Q: What does PBE give for carobbiite (KF)?
A: The theoretical Eg (direct) is 6.251 eV.
Experimentally, KF (Fm-3m) has a band gap of 10.8 eV (rock salt, mostly low-temperature values).

Task: estimate the HSE06 result for Na2BiVO6 in R3 (on the lattice of Na2BiNbO6).
Answer: theoretical Eg (direct) 2.076 eV

Task: estimate the WC result for TiSSe in P3m1 (on the lattice of HfSSe) (remark: doubtful: the gap is so narrow that the bands may be crossed or inverted).
Answer: theoretical Eg (direct) 0.230 eV

Q: What does HSE06@PBE give for trigonal HgZnS₂ in P3m1, trigonal (+1.5% uniaxial strain along [11-20])?
A: The theoretical Eg (direct) is 1.428 eV.

Task: estimate the GW (G0W0@PBE) result for hexagonal Y₂ScAlO₆ in P6̄m2, hexagonal (at 6 GPa).
Answer: theoretical Eg (direct) 5.525 eV

Task: estimate the GW (G0W0@PBE) result for H in P63/mmc.
Answer: theoretical Eg (direct) 14.64 eV
When H2 (solid, P63/mmc) is measured, the band gap is 15.0 eV (solid molecular hydrogen).

Task: estimate the PBEsol result for cubic perovskite LaAlO₃ (-2% biaxial strain in the (111) plane).
Answer: theoretical Eg (direct) 3.441 eV
In experiments on unstrained LaAlO3 (perovskite, R-3c), the band gap is 5.6 eV.

Task: estimate the HSE06@PBE result for orthorhombic HfGeSi₂O₈ in Pmmm, orthorhombic (+1.2% uniaxial strain along [100]).
Answer: theoretical Eg (direct) 3.474 eV

Q: What does PBEsol0 give for rhombohedral PbTiO₃ in R3m, rhombohedral (+2% uniaxial strain along [0001], other dimensions held)?
A: The theoretical Eg (direct) is 4.283 eV.

Q: What does GW (G0W0@PBE) give for cubic Li₂S (+1% biaxial strain in the (001) plane)?
A: The theoretical Eg (direct) is 5.962 eV.

Q: What does PBE give for CdHgZn2S4 in P3m1 (+2.4% biaxial strain in the (0001) plane)?
A: The theoretical Eg (direct) is 0.714 eV.

Q: What does HSE06 give for AgI in F-43m (-3% biaxial strain in the (001) plane)?
A: The theoretical Eg (direct) is 2.456 eV.
Experiment gives unstrained AgI (F-43m) a band gap of 2.91 eV.

Q: What does HSE06@PBE give for HfSnO4 in Cmmm (+3% biaxial strain in the (001) plane)?
A: The theoretical Eg (direct) is 3.893 eV.

Task: estimate the LDA result for LaBiFe2O6 in R3 (-1% biaxial strain in the (0001) plane).
Answer: theoretical Eg (direct) 0.915 eV
Experimentally, unstrained LaBiFe2O6 (orthorhombic perovskite, Pnma) has a band gap of 2.17 eV (ceramic, UV-Vis-NIR diffuse reflectance).

Task: estimate the PBE0@PBE result for cubic La₂Sn₂O₇ in Fd3̄m, cubic (-4.5% biaxial strain in the (001) plane).
Answer: theoretical Eg (direct) 5.331 eV
When unstrained La2Sn2O7 (pyrochlore, Fd-3m) is measured, the band gap is 4.3 eV.

Task: estimate the GW (G0W0@LDA) result for trigonal Al₃AsSb₂ in P3m1, trigonal.
Answer: theoretical Eg (direct) 0.652 eV

Q: What does mBJ give for CdSnO2 in Pm?
A: The theoretical Eg (direct) is 1.135 eV.

Task: estimate the HSE06 result for trigonal Sc₅GaN₆ in P3m1, trigonal (on the lattice of In5GaN6).
Answer: theoretical Eg (direct) 3.230 eV

Task: estimate the GLLB-SC result for vacancy-ordered double perovskite K₂PtBr₆ in Fm3̄m, cubic (at 2 GPa).
Answer: theoretical Eg (direct) 1.724 eV

Q: What does HSE06@PBE give for trigonal Mg₂CdZnO₄ in P3m1, trigonal (+1.2% biaxial strain in the (11-20) plane)?
A: The theoretical Eg (direct) is 2.080 eV.

Q: What does HSE06 give for MgMnSe2 in I41/amd?
A: The theoretical Eg (direct) is 2.079 eV and the max. atomic spin moment ms is 4.511 μB.

Task: estimate the PBE result for GeSiN2O in Cm.
Answer: theoretical Eg (direct) 3.313 eV

Task: estimate the PBE result for orthorhombic SiGe in Amm2, orthorhombic.
Answer: theoretical Eg (direct) 0.569 eV

Task: estimate the revPBE result for Al3PAsSb in Imm2 (on the lattice of Ga3PAsSb).
Answer: theoretical Eg (direct) 1.135 eV